Computed values

Task: estimate the r2SCAN meta-GGA result for CsMgH3 (R-3m).
Answer: volume 16.6 Å³/atom

Task: estimate the r²SCAN+rVV10 result for Te$_{6}$BrCl$_{2}$ (C2/m).
Answer: volume 32.4 Å³/atom

Q: What does r2SCAN meta-GGA give for KBaLaTiO$_{5}$ (P4/nmm)?
A: The volume is 15.8 Å³/atom.

Task: estimate the DFT (PBE) result for cubic antiperovskite Sr$_{3}$AsN.
Answer: volume 26.7 Å³/atom

Task: estimate the r2SCAN meta-GGA result for lithium silver oxide (LiAg$_{3}$O$_{2}$) (Ibam).
Answer: volume 14.0 Å³/atom
When it is measured, the volume is 14.10 Å³/atom (diffraction).

Task: estimate the r²SCAN+rVV10 result for barium magnesium tin sulfide (BaMgSnS$_{4}$) (I$\bar{4}$).
Answer: volume 27.6 Å³/atom

Task: estimate the r2SCAN meta-GGA result for Rb6K3Rh2O9 (P-1).
Answer: volume 20.7 Å³/atom

Task: estimate the r²SCAN+U result for MnP$_{2}$O$_{7}$ (P6$_{3}$/m).
Answer: volume 12.2 Å³/atom

Task: estimate the r2SCAN meta-GGA result for RbCdBrCl2 (Imma).
Answer: volume 29.6 Å³/atom

Task: estimate the r²SCAN+rVV10 result for CaSiN2 (I-42d).
Answer: volume 11.9 Å³/atom
Experimentally, CaSiN2 (Pbca) has a volume of 12.11 Å³/atom (150 K, diffraction).

Q: What does r²SCAN+U give for Li$_{2}$Co$_{2}$GeO$_{5}$ (P$\bar{1}$)?
A: The volume is 9.1 Å³/atom.

Task: estimate the r2SCAN meta-GGA result for radium lead iron oxide (Ra$_{2}$PbFeO$_{6}$) (P4mm).
Answer: volume 14.9 Å³/atom

Task: estimate the r2SCAN meta-GGA result for La3MoN5 (I4/mcm).
Answer: volume 15.7 Å³/atom

Task: estimate the r2SCAN meta-GGA result for BaSrGdNbO6 (F-43m).
Answer: volume 15.2 Å³/atom

Task: estimate the r2SCAN meta-GGA result for the La-Zr-Zn compound LaZr$_{2}$Zn$_{9}$ (R$\bar{3}$m).
Answer: volume 17.1 Å³/atom

Q: What does PBE0 give for dolomite-type MgSn(BO$_{3}$)$_{2}$?
A: The volume is 9.6 Å³/atom.
Measurements on MgSn(BO3)2 (R-3) find a volume of 9.55 Å³/atom (diffraction).